Computed values

WC gives Au3Sn (space group Fm-3m) (remark: doubtful) an average Fermi velocity of 11.55 10⁵ m/s.
PBEsol gives CdZn5O6 (space group Pmm2) (+0.8% isotropic strain within the (001) plane) a reciprocal of the direction-averaged inverse hole effective mass of 0.270 mₑ.
r2SCAN gives Nb2CSi (space group Pmmn) (at a pressure of 12 GPa) an electronic density of states near the Fermi level (within about 0.2 eV) of 0.530 states/eV per atom.
LDA gives Sr2InSbO6 (space group P4/mmm) an E_f of -2.42 eV per atom.
PET-OMat-S (machine-learned potential) gives Pd3Sn2Sb2 (space group Cm) a Hill-averaged shear modulus G_H of 24.33 GPa, a VRH-averaged elastic modulus E of 66.63 GPa, a Hill-averaged Poisson ratio of 0.369, a v_L (polycrystal) of 3.650 km s⁻¹, a v_t (polycrystal) of 1.661 km s⁻¹ and a Debye temperature from elastic constants of 200.4 K.
PBEsol gives LuTlTe2 (space group I4/mcm) (remark: without LO-TO splitting) a highest Γ-point phonon frequency of 158 cm-1.
PBEsol gives ordered Hf0.75Zr0.25O2 (space group P-1) (P-1 ordering, 41% unlike pairs) an E_f of -3.66 eV per atom.
HSEsol predicts that ordered Mg0.5Zn0.5O (space group P3m1) has a calculated E_g (direct) of 3.418 eV. Experiment gives Mg0.5Zn0.5O (alloy, P63mc) a band gap of 4.5 eV (film).
EAM (force field) predicts that B2 WMo (space group Pm-3m) (started as CsCl type) has a Hill-averaged shear modulus G_H of 137.4 GPa, a VRH-averaged elastic modulus E of 356.9 GPa, an elastic stiffness c11 of 488.1 GPa, an elastic stiffness c12 of 199.1 GPa and an elastic stiffness c44 of 132.9 GPa.
PBEsol predicts that ordered Sc0.5In0.5N (space group C2/m) (+3% isotropic strain within the (001) plane) has a longest In–neighbour distance in the first coordination sphere of 2.407 angstrom and a lattice strain Δd/d_0 of the (001) planes of -2.333 %.
PET-MAD-S 1.6 (machine-learned potential) gives ScZn2S3F (space group P-6m2) a softest optical mode frequency at q = 0 (negative if unstable) of 59.32 cm-1.
GFN1-xTB (tight binding) gives 2H-silicon carbide (+2.4% uniaxial deformation along [1-100]) a calculated E_g (direct) of 4.169 eV. Experimentally, unstrained SiC (cubic, F-43m) has a smallest direct gap of 6.0 eV (300 K).
PBE0 gives SnSi2Ge3 (space group I-4m2) (-3% biaxial strain in the (001) plane) (remark: doubtful: the step to a band edge, which was taken from another method's bands, may not hold here) a calculated E_g (direct) of 1.548 eV.
PBEsol predicts that Ba8As4OH2 (space group I4/mmm) (remark: doubtful) has a volume per atom of 29.7 A^3/atom.
LDA predicts that Na4Cd2CS2 (space group P4/mmm) has an electronic density of states near the Fermi level (within about 0.2 eV) of 0.391 states/eV per atom.
PBEsol gives CoNi3Si4 (space group R3) (-0.5% isotropic strain within the (0001) plane) a lattice strain Δd/d_0 of the (0001) planes of 0.465 %.